Calculated properties

| Formula | Symmetry | Case | Method | Aqueous decomposition free energy ΔG_pbx at 1.23 V and pH 7 [eV atom⁻¹] | Mole fraction of constituent elements other than O and H leached or evolved as gas at 1.23 V, pH 7 [%] | Volume ratio of oxygen-containing solid products to the parent phase at pH 7 and 1.23 V |
|---|---|---|---|---|---|---|
| Cd2TiNbO6 | R-3 | pH: 7 | a Pourbaix diagram (r²SCAN, with tabulated energies of ions and oxides) | 0.17 | 38 | 0.6 |
| Mo2O3 | R-3c | pH: 7 | a Pourbaix diagram (r²SCAN+U, with tabulated energies of ions and oxides) | 1.23 | 100 | 0.0 |